Relaxed structures from a DFT study of Ba on Hf's site in HfO2 (P42/nmc)

They can include metastable forms and reference structures, such as a clean host or a free molecule. Learned potentials proposed many of the starting structures, and made any amorphous part.

A periodic cell (BaHf47O96, charge -4), relaxed in r2SCAN with forces of up to 0.11 eV/Å left:
144
Lattice="0 -7.1528 10.4038 7.1528 -10.7293 0 7.1528 10.7293 0" pbc="T T T"
O 0.952 0.857 0.145
O 4.436 0.878 0.149
O 4.521 -6.239 0.237
O 7.98 8.054 0.248
O 8.083 -6.255 0.286
O 4.561 -2.686 0.258
O 8.069 -2.656 0.297
O 11.604 -2.655 0.289
O 8.088 0.921 0.265
O 11.57 0.933 0.267
O 4.436 4.48 0.281
O 7.99 4.5 0.251
Hf 7.99 -8.103 1.21
Hf 4.539 -0.876 1.234
Hf 4.535 2.639 1.226
Hf 4.488 -4.477 1.27
Hf 8.068 -4.449 1.316
Hf 11.605 -4.444 1.312
Hf 0.811 -0.878 1.252
Hf 8.127 -0.865 1.293
Hf 11.547 -0.86 1.282
Hf 8.102 2.716 1.254
Hf 11.578 2.721 1.272
Hf 8.035 6.262 1.278
O 9.834 -7.902 2.192
O 6.204 -7.778 2.176
O 2.688 -4.271 2.22
O 2.679 -1.001 2.164
O 6.346 -1.014 2.234
O 13.322 -1.017 2.24
O 6.333 2.932 2.191
O 6.26 -4.398 2.257
O 9.833 2.912 2.265
O 6.258 6.338 2.252
O 9.841 -4.57 2.361
O 9.843 -0.872 2.38
O 7.719 -9.796 2.603
O 4.795 0.937 2.604
O 8.125 0.959 2.817
O 11.56 0.978 2.817
O 8.013 -6.202 2.914
O 4.419 -6.049 2.858
O 8.134 -2.797 2.901
O 11.543 -2.802 2.898
O 0.85 -2.604 2.882
O 4.514 -2.596 2.892
O 4.517 4.5 2.902
O 8.106 4.703 2.87
Hf 9.84 -6.328 3.734
Hf 2.682 -2.637 3.725
Hf 6.15 -9.891 3.881
Hf 6.214 -6.279 3.877
Hf 2.687 -6.198 3.928
Hf 6.307 -2.702 3.877
Hf 13.363 -2.716 3.881
Hf 6.371 0.845 3.866
Hf 6.314 4.435 3.879
Hf 9.841 -2.861 4.016
Hf 9.844 0.796 4.01
Ba 2.684 0.886 3.95
O 5.83 -8.076 4.712
O 6.719 2.645 4.716
O 5.81 -11.666 4.756
O 6.727 -0.926 4.753
O 9.852 2.724 4.831
O 6.271 -4.485 4.865
O 13.412 -4.498 4.862
O 2.69 -4.283 4.877
O 9.851 -1.029 4.912
O 9.843 -4.726 4.971
O 9.842 -7.714 5.238
O 2.694 -1.258 5.236
O 7.721 -13.299 5.523
O 4.271 -9.874 5.535
O 7.611 -9.875 5.465
O 7.685 -6.438 5.546
O 11.997 -6.444 5.535
O 4.38 -6.155 5.456
O 11.528 -2.858 5.527
O 8.171 -2.849 5.532
O 4.824 -2.557 5.533
O 4.922 0.863 5.46
O 8.291 0.853 5.539
O 8.166 4.565 5.463
Hf 4.48 -7.998 6.397
Hf 0.903 -4.347 6.439
Hf 4.495 -4.336 6.442
Hf 8.064 2.719 6.406
Hf 8.034 -4.672 6.475
Hf 11.665 -4.674 6.465
Hf 8.048 -0.992 6.461
Hf 11.646 -0.993 6.46
Hf 8.211 -11.536 6.596
Hf 8.197 -8.205 6.589
Hf 11.483 -8.2 6.594
Hf 4.33 -0.796 6.591
O 2.7 -8.115 7.445
O 6.26 -8.136 7.44
O 2.696 -4.513 7.432
O 6.278 2.612 7.437
O 6.299 -11.667 7.455
O 9.854 -4.56 7.512
O 6.255 -4.503 7.481
O 13.441 -4.52 7.476
O 9.845 -0.994 7.494
O 6.244 -0.928 7.463
O 9.851 -11.724 7.824
O 9.838 -7.965 7.812
O 0.916 -6.344 8
O 4.484 -6.341 7.999
O 8.088 -13.483 8.089
O 4.472 -9.949 8.079
O 8.05 -9.861 8.119
O 8.046 -6.251 8.092
O 11.645 -6.272 8.089
O 4.454 -2.762 8.093
O 8.04 -2.697 8.088
O 11.658 -2.691 8.084
O 8.067 0.804 8.074
O 4.488 0.879 8.116
Hf 2.693 -9.846 9.027
Hf 2.701 -6.295 9.014
Hf 6.222 -6.261 9.013
Hf 13.479 -6.273 8.997
Hf 9.853 -2.642 9.023
Hf 6.29 -13.4 9.058
Hf 6.214 -9.83 9.073
Hf 9.845 -9.834 9.144
Hf 9.848 -6.235 9.129
Hf 6.259 -2.669 9.058
Hf 6.326 0.898 9.071
Hf 2.697 -2.667 9.2
O 6.332 -15.234 10.042
O 2.725 -8.091 10.018
O 2.684 -4.524 10.044
O 6.323 -11.628 10.064
O 6.262 -8.019 10.053
O 13.408 -8.018 10.061
O 6.204 -4.491 10.051
O 9.827 -4.405 10.102
O 6.204 -0.891 10.064
O 9.845 -0.892 10.084
O 9.839 -8.035 10.227
O 9.837 -11.598 10.251

A periodic cell (BaHf47O96, charge -3, atomic moments summing to 0.6 μB), relaxed in r2SCAN:
144
Lattice="0 -7.1528 10.4038 7.1528 -10.7293 0 7.1528 10.7293 0" pbc="T T T"
O 0.806 0.825 0.041
O 4.569 0.935 0.054
O 8.046 8.068 0.248
O 8.012 -6.296 0.303
O 4.482 -6.243 0.266
O 4.509 -2.66 0.285
O 8.084 -2.697 0.317
O 11.526 -2.711 0.325
O 8.073 0.899 0.302
O 11.582 0.915 0.301
O 4.467 4.441 0.283
O 8.052 4.519 0.262
Hf 8.048 -8.186 1.192
Hf 0.914 -0.843 1.248
Hf 4.473 -0.778 1.201
Hf 8.062 -4.52 1.329
Hf 11.602 -4.503 1.33
Hf 4.477 -4.435 1.305
Hf 8.057 -0.909 1.315
Hf 11.612 -0.905 1.288
Hf 4.442 2.611 1.255
Hf 8.038 2.725 1.276
Hf 11.633 2.721 1.3
Hf 8.041 6.293 1.304
O 6.273 -7.841 2.246
O 2.704 -1.187 2.246
O 13.408 -1.125 2.217
O 6.252 2.916 2.216
O 9.805 -7.763 2.26
O 2.676 -4.48 2.277
O 6.26 -4.47 2.277
O 9.838 -4.46 2.345
O 6.253 -1.098 2.255
O 9.841 -0.833 2.332
O 9.837 2.644 2.289
O 6.257 6.255 2.277
O 7.727 -9.856 2.582
O 4.792 0.903 2.592
O 4.431 -6.226 2.858
O 0.883 -2.799 2.921
O 8.096 -2.71 2.914
O 11.579 -2.734 2.911
O 8.015 0.895 2.859
O 11.661 0.898 2.862
O 8.091 4.512 2.85
O 4.473 4.586 2.943
O 8.036 -6.073 2.97
O 4.482 -2.862 2.958
Hf 9.828 -6.268 3.85
Hf 2.682 -2.679 3.834
Hf 6.209 -9.831 3.922
Hf 6.24 -6.252 3.873
Hf 2.68 -6.199 3.891
Hf 6.273 -2.697 3.882
Hf 13.393 -2.687 3.875
Ba 2.684 0.885 3.876
Hf 6.316 0.868 3.927
Hf 9.835 0.878 3.889
Hf 6.282 4.472 3.867
Hf 9.838 -2.763 3.952
O 6.029 -11.616 4.829
O 6.503 2.664 4.809
O 6.07 -8.056 4.851
O 6.26 -4.478 4.893
O 13.416 -4.469 4.879
O 2.686 -4.388 4.929
O 6.475 -0.902 4.866
O 9.844 -0.937 4.888
O 9.819 2.72 4.855
O 9.853 -4.576 4.98
O 9.849 -7.766 5.226
O 2.697 -1.193 5.221
O 4.417 -6.212 5.443
O 8.103 4.534 5.435
O 7.806 -13.363 5.536
O 4.337 -9.829 5.497
O 7.817 -6.31 5.546
O 11.894 -6.317 5.545
O 8.129 -2.749 5.517
O 11.566 -2.745 5.516
O 8.191 0.88 5.489
O 7.836 -9.85 5.568
O 4.734 -2.642 5.551
O 4.7 0.892 5.565
Hf 4.482 -8.011 6.439
Hf 8.071 2.717 6.406
Hf 8.063 -4.532 6.506
Hf 11.639 -4.528 6.494
Hf 0.885 -4.435 6.466
Hf 4.503 -4.444 6.465
Hf 8.076 -0.925 6.461
Hf 11.628 -0.916 6.454
Hf 8.102 -11.637 6.6
Hf 8.095 -8.053 6.58
Hf 11.572 -8.049 6.593
Hf 4.451 -0.907 6.582
O 6.239 -11.668 7.486
O 2.694 -8.02 7.473
O 6.246 -8.025 7.492
O 6.273 -4.483 7.51
O 9.852 -4.498 7.53
O 13.419 -4.492 7.506
O 2.698 -4.412 7.486
O 6.303 -0.897 7.504
O 9.854 -0.918 7.507
O 6.304 2.709 7.464
O 9.857 -11.546 7.668
O 9.828 -8.189 7.66
O 0.917 -6.231 7.967
O 4.477 -6.237 7.978
O 8.071 -13.381 8.113
O 8.023 -9.872 8.149
O 4.48 -9.839 8.078
O 8.103 -6.294 8.097
O 11.581 -6.322 8.097
O 8.063 -2.69 8.089
O 11.634 -2.715 8.095
O 4.476 -2.645 8.111
O 4.505 0.897 8.145
O 8.075 0.897 8.066
Hf 2.693 -6.273 9.003
Hf 13.447 -6.285 9.016
Hf 6.253 -6.246 9.04
Hf 6.257 -13.411 9.111
Hf 2.7 -9.84 9.07
Hf 6.234 -9.833 9.119
Hf 2.698 -2.694 9.146
Hf 6.294 -2.662 9.105
Hf 9.854 -2.657 9.081
Hf 6.312 0.886 9.079
Hf 9.842 -9.853 9.188
Hf 9.84 -6.241 9.195
O 6.248 -15.234 10.069
O 6.265 -11.623 10.094
O 13.307 -8.061 10.052
O 2.738 -8.032 10.061
O 6.292 -8.03 10.083
O 2.64 -4.513 10.085
O 6.352 -4.461 10.061
O 9.819 -4.428 10.115
O 6.239 -0.876 10.104
O 9.865 -0.869 10.091
O 9.812 -11.679 10.191
O 9.835 -8.04 10.175

A periodic cell (BaHf19O40), relaxed in r2SCAN with forces of up to 0.45 eV/Å left:
60
Lattice="3.5764 7.1528 -5.2019 3.5764 7.1528 5.2019 7.1528 -3.5764 -5.2019" pbc="T T T"
O 9.835 2.469 -8.111
O 9.99 6.151 -7.925
O 8.098 4.457 -7.5
Hf 6.234 4.452 -6.529
Hf 9.646 4.638 -6.215
O 6.582 2.661 -5.652
O 9.557 2.74 -5.538
O 6.274 6.238 -5.468
O 13.75 9.785 -5.517
O 9.803 6.492 -5.354
O 8.071 0.892 -4.994
O 4.775 4.268 -4.958
O 7.947 8.153 -4.981
O 11.549 8.248 -5.029
O 8.108 4.617 -4.828
O 4.809 8.061 -4.608
Hf 4.63 6.092 -4.106
Hf 8.042 -0.79 -3.973
Hf 7.961 9.947 -3.966
Hf 8.011 2.736 -3.945
Hf 8.118 6.456 -3.872
Hf 11.607 6.456 -3.947
Hf 11.475 9.919 -3.863
Hf 4.312 2.622 -3.829
O 9.749 10.154 -2.977
O 6.177 2.651 -2.949
O 9.806 2.68 -2.935
O 6.333 6.037 -2.917
O 6.223 10.061 -2.894
O 2.546 2.516 -2.798
O 9.864 6.093 -2.798
O 3.654 7.093 -2.471
O 8.306 8.109 -2.53
O 11.567 8.1 -2.457
O 7.994 1.001 -2.404
O 4.373 4.361 -2.377
O 4.486 0.86 -2.336
O 8.027 11.765 -2.323
O 8.006 4.237 -2.219
Hf 6.26 1.051 -1.355
Hf 6.168 4.484 -1.411
Ba 6.073 8.035 -1.372
Hf 6.201 11.696 -1.392
Hf 9.787 4.41 -1.325
Hf 2.689 0.907 -1.234
Hf 2.632 4.537 -1.222
Hf 9.854 7.988 -1.235
O 2.675 2.738 -0.281
O 6.181 2.799 -0.273
O 9.991 6.2 -0.232
O 6.387 5.946 -0.031
O 6.196 10.146 -0.037
O 4.255 4.602 0.248
O 8.231 8.032 0.293
O 8.405 4.406 0.363
O 4.226 8.104 0.41
Hf 8.098 6.207 1.34
Hf 4.544 6.294 1.455
O 6.356 6.259 2.407
O 4.484 7.784 3.083

A periodic cell (BaHf19O40, charge -1, atomic moments summing to 0.9 μB), relaxed in r2SCAN with forces of up to 0.23 eV/Å left:
60
Lattice="3.5764 7.1528 -5.2019 3.5764 7.1528 5.2019 7.1528 -3.5764 -5.2019" pbc="T T T"
O 9.807 2.276 -8.255
O 8.137 4.492 -7.551
Hf 6.341 4.498 -6.491
Hf 9.79 4.603 -6.404
O 9.558 2.738 -5.673
O 6.421 2.686 -5.57
O 13.701 9.743 -5.586
O 6.293 6.309 -5.471
O 9.728 6.404 -5.404
O 8.003 0.88 -4.951
O 11.639 7.984 -5.022
O 7.875 8.158 -4.955
O 8.021 4.568 -4.895
O 4.879 4.464 -4.775
Hf 8.015 -0.895 -3.967
Hf 8.041 2.721 -3.988
Hf 4.406 6.348 -3.954
Hf 7.958 6.403 -3.944
Hf 11.584 9.718 -3.903
Hf 8.074 9.896 -3.936
Hf 4.437 2.631 -3.788
Hf 11.409 6.261 -3.825
O 9.85 2.641 -3.018
O 6.246 10.025 -2.988
O 6.285 2.671 -2.919
O 6.21 6.073 -2.891
O 9.854 10.106 -2.948
O 6.235 -0.724 -2.823
O 9.713 6.011 -2.833
O 4.115 7.973 -2.554
O 8.338 8.085 -2.551
O 8.013 0.975 -2.401
O 11.45 7.96 -2.394
O 8.138 11.805 -2.313
O 4.461 1.12 -2.244
O 4.397 4.203 -2.239
O 8.03 4.253 -2.249
Hf 6.243 11.731 -1.541
Hf 6.265 0.961 -1.385
Hf 6.211 4.405 -1.403
Hf 2.659 0.931 -1.318
Hf 9.824 4.408 -1.329
Hf 2.59 4.51 -1.325
Hf 9.806 8.012 -1.173
Ba 6.235 8.101 -1.231
O 2.513 2.714 -0.392
O 9.881 6.182 -0.257
O 6.897 10.312 -0.266
O 6.232 2.705 -0.249
O 6.329 5.892 -0.03
O 0.954 0.913 0.214
O 8.371 4.298 0.329
O 4.2 4.529 0.299
O 4.234 8.054 0.328
O 8.259 7.977 0.391
Hf 8.104 6.091 1.268
Hf 4.619 6.239 1.383
O 6.109 9.696 2.163
O 6.402 6.35 2.395
O 4.455 7.927 2.863

A periodic cell (BaHf19O40, charge -1, atomic moments summing to 0.9 μB), relaxed in r2SCAN:
60
Lattice="3.5764 7.1528 -5.2019 3.5764 7.1528 5.2019 7.1528 -3.5764 -5.2019" pbc="T T T"
O 9.748 2.252 -8.356
O 8.071 4.42 -7.621
Hf 6.316 4.465 -6.418
Hf 9.787 4.621 -6.425
O 9.493 2.743 -5.766
O 13.799 9.778 -5.675
O 6.379 6.258 -5.51
O 9.668 6.44 -5.499
O 6.448 2.71 -5.446
O 4.717 4.4 -4.959
O 8.07 4.513 -4.965
O 11.465 8.16 -4.972
O 8.017 0.848 -4.881
O 7.778 8.171 -4.614
Hf 8.126 2.706 -3.956
Hf 4.409 6.223 -3.996
Hf 8.016 6.276 -3.97
Hf 11.705 6.385 -3.968
Hf 8.047 -0.979 -3.936
Hf 4.442 2.684 -3.786
Hf 11.442 9.794 -3.791
O 9.943 2.737 -3.059
O 9.914 5.857 -3.031
O 6.209 6.013 -2.966
O 6.323 2.71 -2.9
O 6.295 10.05 -2.915
O 6.265 -0.677 -2.84
O 2.615 2.645 -2.837
O 9.653 9.764 -2.78
O 4.112 7.955 -2.567
O 11.486 7.907 -2.36
O 8.207 11.783 -2.432
O 8.15 1.081 -2.315
O 4.447 4.339 -2.343
O 8.081 4.336 -2.334
O 8.544 7.258 -2.243
O 4.527 1.279 -2.073
Hf 6.271 4.452 -1.469
Hf 6.376 1.024 -1.371
Hf 9.88 4.392 -1.393
Hf 2.655 4.518 -1.377
Ba 6.34 8.024 -1.381
Hf 6.382 11.642 -1.423
Hf 2.737 0.937 -1.228
Hf 9.953 8.055 -1.048
O 2.659 2.778 -0.284
O 6.137 2.816 -0.205
O 9.981 6.132 -0.242
O 6.255 10.131 -0.087
O 6.402 5.908 -0.043
O 4.204 4.716 0.189
O 1.109 0.876 0.258
O 8.366 4.25 0.264
O 4.298 8.088 0.272
O 8.28 8.027 0.44
Hf 4.414 2.955 1.133
Hf 8.152 6.065 1.207
Hf 4.71 6.367 1.4
O 6.522 6.468 2.371
O 4.572 7.919 2.9

A periodic cell (BaHf19O40), relaxed in HSE06 with forces of up to 0.15 eV/Å left:
60
Lattice="3.5764 7.1528 -5.2019 3.5764 7.1528 5.2019 7.1528 -3.5764 -5.2019" pbc="T T T"
O 9.708 2.342 -8.288
O 7.997 4.452 -7.645
Hf 9.778 4.58 -6.475
Hf 6.283 4.381 -6.424
O 9.513 2.722 -5.705
O 6.369 6.24 -5.608
O 13.692 9.741 -5.61
O 9.595 6.37 -5.509
O 6.378 2.695 -5.336
O 4.639 4.394 -5.028
O 8.024 4.451 -5.014
O 11.344 8.09 -4.88
O 7.978 0.841 -4.814
O 7.704 8.168 -4.608
Hf 7.901 6.231 -4.127
Hf 8.036 -1.052 -3.958
Hf 4.357 6.194 -3.978
Hf 8.134 2.695 -3.887
Hf 11.741 6.308 -3.944
Hf 4.493 2.664 -3.802
Hf 11.391 9.762 -3.785
O 9.969 2.75 -3.006
O 6.206 6.014 -2.996
O 9.762 6.043 -2.896
O 6.268 10.06 -2.919
O 6.27 -0.7 -2.833
O 2.673 2.682 -2.838
O 6.314 2.705 -2.84
O 9.607 9.699 -2.684
O 4.161 7.958 -2.608
O 8.222 11.778 -2.499
O 4.453 4.4 -2.412
O 8.839 7.051 -2.434
O 8.082 4.338 -2.347
O 11.514 7.896 -2.312
O 8.159 1.142 -2.235
O 4.525 1.262 -2.081
Hf 6.266 4.435 -1.456
Ba 6.421 8.019 -1.45
Hf 2.678 4.518 -1.39
Hf 6.422 11.617 -1.425
Hf 2.692 0.959 -1.303
Hf 6.371 0.981 -1.341
Hf 9.863 4.34 -1.344
Hf 10.01 8.062 -0.973
O 2.61 2.78 -0.278
O 6.12 2.799 -0.16
O 9.937 6.117 -0.221
O 6.4 5.939 -0.089
O 6.19 10.096 -0.097
O 4.242 4.694 0.127
O 1.038 0.82 0.163
O 4.291 8.09 0.187
O 8.301 4.247 0.258
O 8.268 8.013 0.374
Hf 4.389 2.954 1.119
Hf 8.12 6.07 1.205
Hf 4.679 6.384 1.314
O 6.445 6.611 2.279
O 4.484 8.127 2.78

A periodic cell (BaHf19O40, charge -1, net moment 1 μB), relaxed in HSE06 with forces of up to 0.14 eV/Å left:
60
Lattice="3.5764 7.1528 -5.2019 3.5764 7.1528 5.2019 7.1528 -3.5764 -5.2019" pbc="T T T"
O 9.722 2.546 -8.013
O 8.105 4.848 -7.338
Hf 6.336 4.514 -6.409
Hf 9.824 4.594 -6.388
O 6.388 2.713 -5.451
O 9.663 2.788 -5.469
O 6.375 6.359 -5.483
O 9.681 6.413 -5.357
O 13.543 9.696 -5.429
O 11.696 7.868 -5.041
O 7.847 8.309 -4.988
O 8.018 0.961 -4.918
O 4.851 4.536 -4.788
O 7.996 4.578 -4.761
Hf 8.045 -0.925 -4.018
Hf 7.937 6.499 -4.002
Hf 11.667 9.652 -4.012
Hf 4.454 2.644 -3.826
Hf 8.022 2.764 -3.846
Hf 4.345 6.337 -3.835
Hf 8.241 9.943 -3.805
Hf 11.355 6.201 -3.735
O 6.28 10.065 -3.032
O 9.882 2.658 -2.907
O 6.215 6.088 -2.86
O 6.33 -0.659 -2.827
O 6.212 2.704 -2.816
O 9.595 6.002 -2.777
O 10.053 10.14 -2.845
O 8.386 8.186 -2.569
O 4.195 8.046 -2.526
O 8.018 1.077 -2.374
O 11.495 7.929 -2.41
O 8.17 11.762 -2.372
O 4.473 0.999 -2.306
O 4.292 4.314 -2.317
O 7.984 4.134 -2.048
Hf 6.245 11.737 -1.553
Hf 2.639 0.946 -1.372
Hf 6.268 0.949 -1.383
Hf 6.108 4.433 -1.374
Hf 9.786 4.442 -1.225
Hf 2.556 4.591 -1.224
Ba 6.283 8.133 -1.227
Hf 9.852 8.061 -1.135
O 2.302 2.738 -0.515
O 7.051 10.328 -0.358
O 6.312 2.709 -0.167
O 9.961 6.238 -0.247
O 6.346 5.921 -0.026
O 0.921 0.826 0.221
O 4.262 4.479 0.222
O 8.284 7.995 0.349
O 4.274 8.091 0.295
O 8.466 4.385 0.543
Hf 4.557 6.266 1.332
Hf 8.078 6.199 1.394
O 6.138 9.57 2.029
O 6.273 6.459 2.361
O 4.374 8.026 2.868

A periodic cell (BaHf19O40, charge -2), relaxed in HSE06 with forces of up to 0.12 eV/Å left:
60
Lattice="3.5764 7.1528 -5.2019 3.5764 7.1528 5.2019 7.1528 -3.5764 -5.2019" pbc="T T T"
O 9.776 2.38 -8.13
O 8.174 4.574 -7.532
Hf 6.353 4.485 -6.451
Hf 9.823 4.502 -6.376
O 6.488 2.668 -5.56
O 9.609 2.692 -5.56
O 6.409 6.298 -5.477
O 9.729 6.329 -5.5
O 13.51 9.705 -5.473
O 8.011 8.16 -5.009
O 8.043 0.843 -4.871
O 4.761 4.431 -4.905
O 8.055 4.517 -4.871
O 11.317 8.096 -4.87
Hf 8.036 -1.021 -3.987
Hf 8.062 6.381 -3.985
Hf 8.049 2.68 -3.899
Hf 4.404 6.191 -3.92
Hf 11.562 6.315 -3.878
Hf 11.624 9.832 -3.908
Hf 8.115 9.898 -3.921
Hf 4.351 2.694 -3.826
O 6.304 -0.601 -2.907
O 6.208 2.689 -2.932
O 9.891 2.676 -2.932
O 9.793 5.964 -2.908
O 6.268 6.075 -2.939
O 6.251 10.018 -2.938
O 9.896 10.134 -2.928
O 2.577 2.643 -2.8
O 4.138 8.007 -2.57
O 8.382 8.083 -2.569
O 4.434 1.033 -2.334
O 4.397 4.369 -2.313
O 11.499 7.94 -2.328
O 8.125 11.725 -2.313
O 8.064 1.129 -2.237
O 8.035 4.236 -2.239
Hf 6.246 0.982 -1.354
Hf 9.853 4.378 -1.355
Hf 6.224 4.456 -1.432
Hf 6.299 11.633 -1.43
Hf 2.685 0.892 -1.305
Hf 2.592 4.451 -1.25
Ba 6.263 8.047 -1.305
Hf 9.849 8.011 -1.174
O 2.541 2.639 -0.273
O 6.167 2.808 -0.27
O 9.945 6.183 -0.297
O 6.3 5.924 -0.038
O 6.223 10.166 -0.037
O 0.936 0.776 0.192
O 8.357 4.415 0.331
O 4.186 4.508 0.297
O 4.29 8.036 0.329
O 8.231 8.054 0.331
Hf 8.113 6.196 1.32
Hf 4.595 6.244 1.376
O 6.369 6.299 2.401
O 4.513 7.913 2.865

A periodic cell (BaHf19O40, charge -3, net moment 1 μB), relaxed in HSE06 with forces of up to 0.13 eV/Å left:
60
Lattice="3.5764 7.1528 -5.2019 3.5764 7.1528 5.2019 7.1528 -3.5764 -5.2019" pbc="T T T"
O 9.783 2.377 -8.125
O 8.177 4.613 -7.509
Hf 6.361 4.486 -6.453
Hf 9.824 4.486 -6.365
O 9.581 2.688 -5.552
O 6.519 2.682 -5.548
O 6.351 6.319 -5.458
O 9.767 6.303 -5.511
O 13.467 9.721 -5.452
O 8.129 8.154 -5.127
O 4.727 4.435 -4.917
O 8.067 0.828 -4.843
O 8.036 4.542 -4.848
O 11.292 8.078 -4.823
Hf 8.099 -1.074 -4.004
Hf 8.003 6.442 -4.003
Hf 8.052 2.686 -3.86
Hf 4.445 6.257 -3.945
Hf 11.529 6.276 -3.874
Hf 8.071 9.837 -3.947
Hf 11.623 9.838 -3.92
Hf 4.329 2.713 -3.82
O 6.361 -0.572 -2.927
O 6.185 2.659 -2.938
O 9.918 2.716 -2.939
O 9.741 5.938 -2.929
O 6.266 5.965 -2.907
O 6.255 10.14 -2.903
O 9.888 10.14 -2.918
O 2.572 2.639 -2.788
O 4.114 8 -2.605
O 8.409 8.093 -2.602
O 4.43 0.985 -2.386
O 4.381 4.321 -2.294
O 11.5 7.903 -2.301
O 8.146 11.786 -2.293
O 8.095 1.218 -2.17
O 8.008 4.161 -2.178
Hf 6.262 0.976 -1.362
Hf 9.842 4.393 -1.364
Hf 6.195 4.456 -1.392
Ba 6.26 8.05 -1.365
Hf 6.333 11.643 -1.389
Hf 2.688 0.896 -1.335
Hf 2.588 4.46 -1.251
Hf 9.854 8.038 -1.163
O 2.602 2.627 -0.254
O 9.911 6.219 -0.308
O 6.21 2.804 -0.249
O 6.326 5.955 -0.03
O 6.197 10.143 -0.029
O 0.823 0.79 0.075
O 4.218 4.511 0.288
O 4.304 8.007 0.295
O 8.22 8.092 0.295
O 8.38 4.444 0.372
Hf 8.152 6.245 1.325
Hf 4.621 6.234 1.38
O 6.38 6.309 2.412
O 4.523 7.966 2.814

A periodic cell (BaHf19O40, charge -4), relaxed in HSE06 with forces of up to 0.19 eV/Å left:
60
Lattice="3.5764 7.1528 -5.2019 3.5764 7.1528 5.2019 7.1528 -3.5764 -5.2019" pbc="T T T"
O 9.696 2.585 -8.063
O 8.019 4.607 -7.551
Hf 9.783 4.505 -6.569
Hf 6.295 4.468 -6.336
O 9.449 6.325 -5.748
O 6.435 2.572 -5.474
O 9.677 2.785 -5.466
O 6.427 6.338 -5.464
O 13.455 9.648 -5.42
O 8.052 8.259 -5.083
O 11.268 4.669 -5.037
O 7.948 4.485 -4.864
O 11.285 8.01 -4.904
O 8.166 0.872 -4.849
O 4.829 4.399 -4.677
Hf 7.97 -1.074 -4.081
Hf 8.126 6.433 -4.081
Hf 4.385 2.419 -4.004
Hf 11.623 9.838 -4.011
Hf 8.048 2.679 -3.906
Hf 4.415 6.145 -3.798
Hf 11.869 6.247 -3.768
Hf 8.092 9.941 -3.804
O 6.269 -0.692 -3.047
O 9.829 6.066 -3.044
O 6.401 6.093 -2.942
O 9.969 9.912 -2.866
O 6.113 10.002 -2.934
O 10.033 2.636 -2.827
O 6.069 2.728 -2.833
O 2.912 2.88 -2.645
O 4.213 8.011 -2.626
O 8.293 8.075 -2.628
O 4.418 0.801 -2.419
O 7.986 1.218 -2.274
O 8.117 4.155 -2.285
O 11.655 7.895 -2.331
O 4.457 4.897 -2.029
O 8.067 11.19 -2.031
Hf 6.323 4.483 -1.464
Hf 6.204 11.611 -1.46
Hf 9.88 8.004 -1.38
Hf 2.685 0.892 -1.337
Hf 6.205 1.004 -1.327
Hf 9.894 4.359 -1.328
Ba 6.256 8.046 -1.27
Hf 2.651 4.467 -1.131
O 10.227 6.189 -0.543
O 2.536 2.595 -0.25
O 6.221 2.871 -0.223
O 6.248 5.887 -0.008
O 6.273 10.208 -0.003
O 0.902 0.674 0.12
O 8.403 7.853 0.159
O 8.384 4.507 0.288
O 4.12 4.54 0.53
Hf 4.56 6.522 1.196
Hf 7.806 6.275 1.428
O 6.036 6.056 2.552
O 4.528 8.14 2.785

A periodic cell (BaHf19O40, charge -1, net moment 1 μB), relaxed in HSE06 with forces of up to 0.12 eV/Å left:
60
Lattice="3.5764 7.1528 -5.2019 3.5764 7.1528 5.2019 7.1528 -3.5764 -5.2019" pbc="T T T"
O 9.778 2.386 -8.139
O 8.15 4.606 -7.499
Hf 6.355 4.478 -6.453
Hf 9.828 4.507 -6.388
O 9.607 2.689 -5.568
O 6.352 2.702 -5.459
O 13.502 9.749 -5.498
O 6.311 6.273 -5.446
O 9.747 6.332 -5.447
O 4.563 4.419 -4.952
O 7.944 8.151 -4.993
O 8 0.879 -4.885
O 8.03 4.521 -4.87
O 11.5 8.025 -4.914
Hf 8.045 -0.984 -3.996
Hf 8.032 6.383 -3.971
Hf 8.079 2.691 -3.889
Hf 4.405 6.209 -3.93
Hf 11.632 9.782 -3.929
Hf 8.154 9.88 -3.888
Hf 4.48 2.666 -3.828
Hf 11.491 6.237 -3.824
O 2.623 2.725 -2.953
O 6.274 10.02 -2.97
O 6.308 -0.622 -2.876
O 6.249 2.671 -2.865
O 9.923 2.651 -2.932
O 9.734 5.969 -2.874
O 6.27 6.078 -2.903
O 9.935 10.079 -2.866
O 4.144 8.001 -2.575
O 8.379 8.091 -2.565
O 8.158 11.705 -2.359
O 4.45 1.046 -2.302
O 8.083 1.095 -2.28
O 4.445 4.378 -2.319
O 11.483 7.918 -2.332
O 8.042 4.213 -2.213
Hf 6.331 11.713 -1.482
Hf 6.283 0.944 -1.358
Hf 6.232 4.423 -1.375
Hf 2.68 0.875 -1.298
Hf 9.851 4.427 -1.316
Hf 2.616 4.457 -1.31
Ba 6.263 8.032 -1.33
Hf 9.85 8.048 -1.154
O 2.475 2.663 -0.36
O 9.915 6.21 -0.274
O 6.23 2.739 -0.213
O 6.209 10.04 -0.138
O 6.316 5.936 -0.027
O 0.919 0.803 0.188
O 4.239 4.478 0.26
O 4.286 8.009 0.309
O 8.209 8.033 0.339
O 8.341 4.408 0.36
Hf 4.617 6.225 1.341
Hf 8.111 6.188 1.333
O 6.351 6.333 2.415
O 4.506 8.015 2.836
